DFT results

[rev-vdW-DF2] Ba3InN (C2/m): volumetric mass density = 5.15 g/cm³, signed distance to the hull of all other phases (positive above) = -5 meV atom⁻¹, electronic DOS g(E_F) = 0.83 per eV per atom
[r2SCAN] Ti5Sn2 (C2/m), (112) surface: work function φ = 4.20 eV
[r2SCAN] Ba2CdTeO6 (R-3): ΔE_f = -2.17 eV atom⁻¹
[r2SCAN] orthorhombic CoH3Zr (Cmcm, No. 63): volumetric mass density = 6.37 g/cm³, signed distance to the hull of all other phases (positive above) = -62 meV atom⁻¹, cohesive energy E_c = 3.93 eV atom⁻¹, electronic DOS g(E_F) = 0.20 per eV per atom; vs experiment: density = 6.5 g/cm³
[AMSET without the carriers' screening of phonons (r2SCAN's bands fitted to HSE06's, without spin-orbit coupling)] orthorhombic HgSe4Zn3 (Pmn21, No. 31), temperature: 600, bands: hse06, carriers: holes, doping: 19: AMSET thermopower at 600 K for 10¹⁹ cm⁻³ hole doping = 445 μV K⁻¹, maximum p-type power factor at 600 K from AMSET = 11.5 μW/(cm K²), p-type PF_max (AMSET, best axis, 600 K) = 12.9 μW/(cm K²), ratio of the maximum p-type power factor along the best axis to the worst-axis power factor at the same carrier concentration (AMSET, 600 K) = 1.2, maximum p-type thermoelectric figure of merit at 600 K (assumed κ_L) = 0.44
[HSE06] tetragonal Bi3O2S3 (I4/mmm, No. 139): theoretical electronic band gap = 0.93 eV
[PBEsol, with HSE06's band energies] ScAlCO (P63mc): relative contribution of acoustic modes to the resistivity of holes, to the nearest 5% = 15 %, hole transport lifetime τ_tr = 28 fs, μ_p ∥ c (uniaxial crystal) = 17 cm² V⁻¹ s⁻¹, hole mobility along the highest-mobility axis (full matrix elements) = 77 cm² V⁻¹ s⁻¹, abs(S) at n_h = 10¹⁸ cm⁻³ (same model) = 510 μV K⁻¹, m*_DOS,h (HSE06 bands) = 1.76 mₑ
[r2SCAN+U+rVV10] trigonal Cl6FeZr (P-31c, No. 163): atomic volume = 25.0 A^3/atom; vs experiment: volume = 25.20 Å³/atom (diffraction)